First-principles data

1. Cu2DySi2 (space group I4/mmm): HISS net magnetization 1.01 Bohr magnetons per atom
2. Fe3Hf4V3W2 (space group R-3m): MACE-MPA-0 (machine-learned potential) elastic stiffness constant C44 54.94 GPa, maximum zone-centre phonon frequency ω_max of the modelled cell 280.1 cm^-1, ν (Hill average) 0.336, polycrystalline P-wave velocity 4.580 km/s, speed of sound (shear waves, polycrystal) 2.276 km/s, ΘD (elastic) 301.0 K
3. Ni5Sn5Ta4 (space group I-4), neutral V_Sn center (9-fold site), relative to the pure elements, supercell of 28 atoms: r2SCAN+rVV10+SOC (remark: doubtful: it includes the strain energy of another functional's geometry) defect formation enthalpy ΔHf 5.06 eV
4. ClOV (space group Pmmn): HSE06 largest local spin magnetic moment μ_spin 1.879 μ_B; vs measured: ordered moment 1.3 μB (for V, roughly, at 2 K, by neutron diffraction, on a powder)
5. OZn (space group F-43m), Mn_Zn center, sublattice concentration 1/27: HSE12s (remark: doubtful) computed width of the largest electronic gap close to EF 2.307 eV; vs measured: undoped OZn (zinc blende, F-43m): band gap 3.27 eV
6. Ca2Ga4IrPd3 (space group P-4m2), neutral Ir_Pd center (4-fold site), relative to the pure elements, supercell of 30 atoms: PBEsol defect formation enthalpy ΔHf 0.49 eV
7. Sc2MnRh3 (space group P-3m1): r2SCAN average DOS within approximately ±0.2 eV of the Fermi level 0.264 states/eV per atom, spin polarization ratio near the Fermi energy 4.70 %, Hill-averaged shear modulus GH 71.84 GPa, E_Hill 187.0 GPa, elastic stiffness constant C11 252.7 GPa, elastic stiffness constant C12 111.7 GPa
8. Ga3NPSb (11-20) surface (space group P3m1), 3.7 Å thick film: PBEsol E_vac − E_CBM 3.64 eV
9. Al2InS8Sr2V (space group P-42m): SCAN largest local spin magnetic moment μ_spin 1.880 μ_B
10. Nb3Ta13 (space group Amm2), neutral V_Ta center (site 2 of 7), 32 atoms per supercell: r2SCAN (remark: doubtful) average DOS within approximately ±0.4 eV of the Fermi level 1.162 states/eV per atom
11. Br6NaTa (space group C2/m): vdW-DF-cx (remark: doubtful) hole effective mass (harmonic mean over directions) 2.858 m_e
12. Ba3Si4Zn4 (space group Immm): HSE06 average DOS within approximately ±0.4 eV of the Fermi level 0.224 states/eV per atom
13. Bi2Pb2Po2S3 (space group P-3m1): r2SCAN+rVV10 lattice parameter a 4.272 Å, c 17.04 Å
14. Ca3LaMg4 (110) surface (space group P4/mmm), 11.1 Å thick film: HSE06 (remark: doubtful: it includes the strain energy of another functional's geometry) γ_surf 0.64 J/m^2
15. O6Pt2RhZn (space group Cmmm), Au_Pt center, sublattice concentration 1/6: r2SCAN (remark: doubtful: the k-mesh, or the interpolation on it, may be too coarse) net μ_spin per cell 0.368 μ_B, largest local spin magnetic moment μ_spin 0.172 μ_B
16. Pd3CuIn2 (space group P4/mmm), (110) surface, 9.2 Å film: HSE12s (remark: doubtful: it includes the strain energy of another functional's geometry) γ_surf 0.96 J/m^2
17. Co16Nb7W (space group P-43m): r2SCAN+rVV10 computed bandgap 0.00 eV
18. AlPd2SbTi2 (space group I-42d), Ag_Pd center, sublattice concentration 1/8: r2SCAN lattice parameter a 6.095 Å, c 12.19 Å, doped-site bond distance d_avg, averaged over the 8 nearest neighbours 2.684 Å, relative change in volume per atom 0.933 %
19. RuPt2 (space group I4/mmm), (001) surface, 11.7 Å film: PBEsol WF 5.59 eV
20. InS6Sb3 (space group Cmc2_1), isolated sheet, number of layers: 1: sX-LDA computed direct band gap 1.822 eV
21. NbO6ScSr2 (space group C2/m), neutral V_Sr center, 30 atoms per supercell: r2SCAN mean radial shift ⟨Δr⟩ of the defect's first neighbours (negative if inward) 0.255 Å, maximum change in position of a host atom 0.299 Å
22. Sb2Ti6V (space group P-62m): HSE06 average DOS within approximately ±0.4 eV of the Fermi level 0.695 states/eV per atom
23. Al5AuRu4 (101) surface (space group P4/mmm), 8.9 Å thick film: PBEsol γ_surf 2.59 J/m^2
24. ScTaN2 (space group P63/mmc), Y substituting for Sc, 1 in 8: PBEsol average DOS within approximately ±0.4 eV of the Fermi level 0.046 states/eV per atom
25. CoMnSn4 (100) surface (space group I422), 12.9 Å thick film: HSE06 computed bandgap 0.00 eV
26. MoNi2Si3 (space group R3m): r2SCAN average DOS within approximately ±0.4 eV of the Fermi level 0.447 states/eV per atom
27. Pb5SSe2Te2 (space group Imm2), (010) surface, 9.3 Å film: r2SCAN γ_surf 0.22 J/m^2
28. Sc4FeGa3 (space group P4/mmm): vdW-DF2 average DOS within approximately ±0.4 eV of the Fermi level 0.507 states/eV per atom
29. Cd2HgTe3 (space group Cc), (010) surface, 6.9 Å film: optB88-vdW (remark: doubtful: it includes the strain energy of another functional's geometry) γ_surf 0.31 J/m^2
30. A15 SnTa3, La_Ta center, sublattice concentration 1/24: HSE06 substitution energy E_sub 2.41 eV
31. CSi7 (space group C2/m), (100) surface, 3.7 Å film: PBEsol WF 4.78 eV
32. CoFe2Ni3 (100) surface (space group Cmmm), 3.5 Å thick film: PBEsol+DMFT largest long-lived d-shell local moment in the paramagnetic state 2.751 μ_B, max. instantaneous d moment 2.888 μ_B